formula; symmetry; case; observed; theory; remark; result
ruthenium cobalt aluminum silicide (RuCo4AlSi4); Amm2; -; -; DFT-PBEsol; -; mean nearest-neighbour (NN) distance of silicon for a coordination number of 8 2.424 Å
AgHg2BSe4; I-4; Ga substituting for Hg (site 1 of 2), 1 in 8; -; MACE-MPA-0 (machine-learned potential); -; ΔE_sub -0.70 eV
Mo-Ni compound MoNi5; Cmmm; -; -; vdW-DF-C09; -; calculated bandgap energy 0.00 eV
Ag-Al compound Ag5Al6; C2/m; Cd-on-Al substitution (next to 2 Ag and 10 Al), 1 in 18; -; SG4; -; density of states within about 0.4 eV of the Fermi energy 0.310 states/eV per atom
Sc-Au-Sn compound ScAuSn; P63mc; (10-10) face, 11.8 Å film; -; hybrid DFT (HSE06); doubtful: it includes the strain energy of another functional's geometry; specific surface energy 1.42 J m-2
Sc-W-Rh compound Sc2WRh9; P4/mmm; Mo-on-W substitution, 1 in 4; -; DFT (r2SCAN); -; density of states within about 0.4 eV of the Fermi energy 0.817 states/eV per atom
titanium nitride (Ti4N); Pm-3m; -; -; hybrid DFT (HSE06); -; E_form -0.80 eV atom⁻¹
Mg-Sc-Mn compound MgSc2Mn; P4/mmm; (110) face, 4.5 Å film; -; PBEsol+DMFT; -; "largest local d moment surviving at long times in the paramagnet 2.032 Bohr magnetons; largest instantaneous d-shell moment m_inst 2.693 Bohr magnetons"
elpasolite Rb2NaAlF6; -; As-on-Al substitution, 1 in 4; -; DD-PBE0; -; "calculated maximum gap around the Fermi energy 9.445 eV; calculated HOMO-LUMO gap 9.445 eV"
Sc-Ru-Co-Sn compound Sc3RuCo2Sn3; P-62m; (10-10) face, 19.2 Å film; -; DFT-PBEsol; -; magnetic moment per atom 0.01 μB/atom
Be1 Ge1 Te4 Tl2; I-42m; -; -; PET-OMat-S (machine-learned potential); -; E_form -0.24 eV atom⁻¹
Mn-Cu-Ga compound MnCu2Ga3; P4/mmm; -; -; DFT (r2SCAN); -; "density of states within about 0.4 eV of the Fermi energy 0.304 states/eV per atom; spin polarisation near the Fermi level 6.90 %; largest single-site spin moment (m_max) 3.403 Bohr magnetons"
P2 S6 Th1; P42/m; (101) face, 11.3 Å film; -; HISS; -; ionization potential (IP) 7.41 eV
titanium tantalum gallium nitride (Ti3TaGa2N2); P3m1; -; -; WC; -; density of states within about 0.4 eV of the Fermi energy 0.448 states/eV per atom
Ni-Pd-Cu-Ag compound NiPd7Cu2Ag2; P1; -; -; MACE-MPA-0 (machine-learned potential); -; volume 15.0 Å³/atom
As1 Sn2 Te1; R3m; (11-20) face, 4.1 Å film; -; DFT (r2SCAN); -; "⟨dNN⟩ 2.811 Å; slab thickness between the outermost nuclei 2.534 Å; shortest interatomic distance 2.741 Å"
InGa2BAs4; Cm; -; -; DFT-PBEsol; -; lowest zone-center optical phonon frequency (negative if imaginary) 44.46 cm⁻¹
As1 Bi1 S3; Pnma; -; -; DFT (r2SCAN); -; volume 24.8 Å³/atom
niobium tin sulfide (NbSn3S8); C2/m; -; -; DFT (r2SCAN); -; density of states within about 0.4 eV of the Fermi energy 0.206 states/eV per atom
Ga1 In1 Mg1 O6 Zn2; Pm; -; -; DFT-PBEsol; -; "direction-averaged hole mass mh (harmonic mean) 0.857 m₀; excess enthalpy over a mechanical mixture of R3m MgZn2In2O6 and R3m MgZn2Ga2O6 0.802 meV per atom"
yttrium silver silicide (YAgSi); Pnma; (010) face, 8.3 Å film; -; DFT-PBEsol; -; density of states within about 0.2 eV of the Fermi energy 0.433 states/eV per atom
gallium selenide (GaSe); -; Te-on-Se substitution (site 1 of 3) in a sheet, 1 in 18; -; hybrid DFT (HSE06); -; ionization potential (IP) 5.96 eV
Y2Rh2In; Immm; (010) surface, 5.8 Å film; -; r²SCAN+D3(BJ); -; specific surface energy 1.69 J m-2
Hg3 S4 Se2 Zn3; Pmm2; Sb-on-S substitution (site 1 of 4), 1 in 8; -; DFT-PBEsol; doubtful; "total magnetization of the cell 0.476 Bohr magnetons; largest single-site spin moment (m_max) 0.097 Bohr magnetons"
defect chalcopyrite MnGa2Se4; -; Ge-on-Ga substitution (site 2 of 2), 10% Ge; undoped MnGa2Se4 (defective chalcopyrite, I-4): band gap = 2.67 eV (single crystal, 0 K, temperature-dependent optical absorption); RS-DDH; doubtful; calculated maximum gap around the Fermi energy 0.988 eV
As2 Bi1 Se1 Y4; P2/m; Ta-on-Y substitution (next to 3 As, 2 Bi and 1 Se), 1 in 16; -; hybrid DFT (HSE06); -; ΔE_sub 3.90 eV
YInO3; P63cm; Gd substituting for Y (site 2 of 2), 1 in 6; -; DFT-PBEsol; -; ΔE_sub 0.24 eV
TiNbAlN; P-6m2; neutral N vacancy, 32-atom cell; -; DFT (r2SCAN); -; density of states within about 0.4 eV of the Fermi energy 0.456 states/eV per atom
Pt-Au compound PtAu2; I4/mmm; neutral missing Pt atom, 27-atom cell, Au-rich; -; PET-OMat-S (machine-learned potential); -; ΔEf 0.61 eV
Al8 As3 P1 Sb4; R3m; Sn-on-Sb substitution (site 1 of 4), 8.33% Sn; -; TASK; doubtful; "total magnetization of the cell 0.392 Bohr magnetons; largest single-site spin moment (m_max) 0.059 Bohr magnetons"
Mn3Ni; P63/mmc; (10-10) surface, 8.5 Å film; -; MEAM (force field); -; specific surface energy 1.51 J m-2
Mg-Ag compound MgAg3; C2/m; neutral missing Ag atom (site 1 of 3), 32-atom cell; -; MVS; -; density of states within about 0.4 eV of the Fermi energy 0.255 states/eV per atom